PBEsol gives Cr2AlNbSe6 in R3 (+1.5% biaxial strain in the (0001) plane) a net moment of 0.40 μB/atom.
PET-OMat-S (machine-learned potential) gives O$_{8}$P$_{2}$Te in Pnnm (remark: without LO-TO splitting) a top optical phonon of 1290 cm-1.
r²SCAN+D3(BJ) predicts that NbS$_{2}$Se$_{2}$Sn in P3m1 has a density of 5.316 g/cm³, a mean distance to the nearest neighbour of 2.567 Å, a lattice constant a of 3.597 Å, a lattice constant c of 12.09 Å and a mean distance from the Nb site to its 6 nearest neighbours of 2.569 Å.
rev-vdW-DF2 gives WHfS4 in P-3m1 a density of states within about 0.4 eV of the Fermi level of 0.119 states/eV per atom.
PBE+D3(BJ) gives platinum(IV) sulfide in P-3m1 (+2% [1-100] uniaxial strain) (remark: doubtful: differences from other cells or methods may come from unequal k-meshes, smearings or other settings) a lowest optical phonon at the zone centre (negative if imaginary) of 285.8 cm⁻¹.
rev-vdW-DF2 predicts that AlN$_{3}$P$_{2}$ in C2/m (+1% (001) biaxial strain) has a density of states within about 0.4 eV of the Fermi level of 0.149 states/eV per atom, an energy relative to the unstrained cell of 0.520 meV/atom and a mean in-plane stress, positive in tension of 0.916 GPa.
r²SCAN+rVV10 predicts that AlGa3N2Sb2 in Cm has a density of states within about 0.2 eV of the Fermi level of 0.190 states/eV per atom.
PW91 predicts that cubic perovskite calcium zirconium oxide has a mean electron mass of 0.52 m_e.
RPBE gives RuNiTi2 in P4/mmm a volume of 14.5 Å³/atom.
PBE0@PBE gives CdZn3S3Se in Cm (+1.6% biaxial strain in the (001) plane) a calculated smallest direct gap of 3.157 eV.
PBEsol gives MnO$_{6}$SnTi$_{2}$ in R3 a lattice constant a of 5.356 Å, a lattice constant c of 13.69 Å, a density of 5.352 g/cm³, a mean distance to the nearest neighbour of 1.962 Å, a shortest distance from Ti to its first shell of neighbours of 1.860 Å and a longest distance from Ti to its first shell of neighbours of 2.089 Å.
PBE gives C$_{2}$SiTi$_{3}$ MAX phase (-0.75% (11-20) biaxial strain) a strain normal to the (11-20) plane of 0.411 %.
PBE predicts that Ag$_{3}$Cu$_{3}$N$_{2}$ in P-4m2 (-0.75% [110] uniaxial strain) has a mean transverse strain of 0.315 %.
PBEsol gives Ge$_{7}$Si$_{5}$ in P3m1 a volume of 21.7 Å³/atom.
r2SCAN predicts that ordered CdS$_{0.5}$Te$_{0.5}$ in P3m1 (P3m1 ordered phase, 38% dissimilar pairs) has a calculated band gap of 0.35 eV.
GFN1-xTB (tight binding) gives simple cubic Ge in Pm-3m a volume of 19.8 Å³/atom. Measurements on Ge (Fd-3m) find a volume of 22.63 Å³/atom (diffraction).
PBE+D3 gives ordered AlAs$_{0.5}$Sb$_{0.5}$ in R3m (-1.5% (0001) biaxial strain) a volume of 25.9 Å³/atom.
LDA predicts that Al$_{3}$As$_{2}$Sb in Cm (remark: doubtful: it includes the strain energy of another functional's geometry) has an energy of formation of -0.32 eV/atom.
LDA gives a nanosheet of tungsten(IV) selenide a mean electron mass of 0.57 m_e.
r²SCAN+rVV10 gives BiGe$_{2}$SbTe$_{5}$ in P3m1 an energy of formation of -0.12 eV/atom.
PBEsol gives ordered In$_{0.2}$Ga$_{0.8}$Sb in I-4m2 a volume of 29.8 Å³/atom.
PBE0 predicts that titania in P3$_{2}$21 has a calculated band gap of 5.63 eV. Experiment gives TiO2 (phase not stated) a band gap of 3.0 eV (298 K).
PBEsol+SOC gives Au3In in Cmmm (remark: doubtful) a density of states within about 0.2 eV of the Fermi level of 0.256 states/eV per atom and a mean Fermi velocity of 11.64 10⁵ m/s.
PBE+D3(BJ) gives MoSe$_{4}$Ta in P-6m2 a volume of 20.5 Å³/atom.
MACE-MPA-0 (machine-learned potential) predicts that beta-AgMgSb in P4/nmm has a volume of 22.8 Å³/atom. In experiments on AgMgSb (I-4c2), the volume is 22.27 Å³/atom (diffraction).
LDA (VWN) gives ordered Sn$_{0.75}$Si$_{0.25}$S$_{2}$ in P-3m1 a hole mass (harmonic mean over directions) of 1.000 m_e.
PBE+U predicts that Cr$_{2}$ILiO$_{6}$ in P-31m has a lattice constant a of 5.023 Å and a lattice constant c of 4.978 Å.
PBE predicts that a nanosheet of Sb$_{2}$SeTe$_{2}$ (remark: doubtful) has an ionization energy of 5.44 eV.
PBEsol predicts that zinc-blende BeSe in F-43m (remark: without LO-TO splitting) has a top optical phonon of 509 cm-1. As measured, BeSe (F-43m) has a highest zone-centre phonon of 501 cm⁻¹ (film, Raman scattering).
r2SCAN predicts that MoAl3 in I4/mmm (+1.6% uniaxial strain along [110]) has a calculated band gap of 0.00 eV. As measured, unstrained MoAl3 (phase not stated) has a band gap of 0 eV (metallic, no gap).
MEAM (force field) gives Co$_{5}$MnNi$_{4}$ in P3m1 (+3% [1-100] uniaxial strain) an energy relative to the unstrained cell of 7.005 meV/atom and a uniaxial stress, positive in tension of 6.623 GPa.
PBEsol predicts that In3GaN3As in Pm (-2.4% uniaxial strain along [100]) has a volume of 16.8 Å³/atom.